First-principles data

## F6 Ge1 Sr1 (No. 225)
hybrid DFT (HSE06) results
calculated band gap: 8.7 eV

## Co1 Cu1 P2 Sr2(11-20) slab (No. 187), thickness t = 3.9 Å
HSE12s results
calculated band gap: 1.6 eV

## PbSnO3 (R-3c), (11-20) surface, 5.8 Å film
hybrid DFT (HSE06) results
calculated band gap: 4.5 eV
experimental value: bulk PbSnO3 (Fd-3m): band gap 2.8 eV (powder, UV-vis diffuse reflectance)

## Ca4GeS5 (I4), (100) surface, 13.3 Å film
hybrid DFT (HSE06) results
calculated band gap: 3.0 eV

## YCu4P2 (P42/mnm)
OFR2 results
calculated band gap: 0.0 eV

## 2H-ZnS
hybrid DFT (HSE06) results
calculated band gap: 3.5 eV
experimental value: band gap 3.91 eV (2H, 2 K, gap at Gamma)

## Al1 O3 Si1(10-10) slab (No. 162), thickness t = 16.4 Å
hybrid DFT (HSE06) results
calculated band gap: 5.1 eV

## TiTaW2 (F-43m), (110) surface, 4.5 Å film
PBEsol+DMFT results
calculated band gap: 0.0 eV

## Ge1 Lu2 Te1 (No. 122)
hybrid DFT (HSE06) results
calculated band gap: 0.9 eV

## Ba2PdCuP2 (P-6m2), (11-20) surface, 8.3 Å film
DFT (r2SCAN) results
calculated band gap: 0.0 eV

## Ba1 Bi2 O6(010) slab (No. 70), thickness t = 8.1 Å
hybrid DFT (HSE06) results
calculated band gap: 2.9 eV
experimental value: bulk Ba1 Bi2 O6 (P-31m): optical gap 1.93 eV (diffuse reflectance)

## thortveitite-type Cd2V2O7
LDA+U results
calculated band gap: 2.8 eV